BaAuIn3 (space group I4mm, #107) by DFT-PBEsol (remark: without LO-TO splitting) -> maximum zone-center phonon frequency (no LO-TO splitting) 152 cm-1
AuSn (space group P21/m) by DFT (r2SCAN) -> cell volume per atom 22.1 Å³ per atom [measured: AuSn (P63/mmc): volume = 22.35 Å³/atom (diffraction)]
Ba2NbS2Se2 (space group I4/mmm, #139) by PET-OMat-S (machine-learned potential) -> cell volume per atom 28.0 Å³ per atom
B19 TiPt, +2% (001) biaxial strain, out-of-plane dimension fixed by DFT-PBEsol -> average DOS within approximately ±0.2 eV of the Fermi level 1.050 states/eV per atom, Fermi velocity averaged over the Fermi surface 3.237 10⁵ m/s, E_strain 18.26 meV per atom, average in-plane stress (σxx + σyy)/2 (tensile > 0) 9.055 GPa
HfSnPtSeS5 (space group P1, #1) by hybrid DFT (HSE06) -> computed bandgap 2.05 eV
NiRhPt4Al6 (space group I4/mmm, #139) by PET-OMat-S (machine-learned potential) -> second-order elastic constant C44 76.38 GPa, Voigt-Reuss-Hill Poisson ratio ν_VRH 0.374, isotropic aggregate VP 4.231 km/s, polycrystalline shear wave velocity 1.895 km/s, Debye temperature ΘD from the average sound velocity 262.1 K
W2S (space group P4/nmm, #129), keeping the Nb2S lattice by M06-SX -> average DOS within approximately ±0.2 eV of the Fermi level 0.474 states/eV per atom
ordered Li3Sb0.5As0.5 (space group P-6m2, #187), m/n superlattice, m = 1, n = 1 by BEEF-vdW -> harmonic mean of the directional hole effective masses 0.421 m_0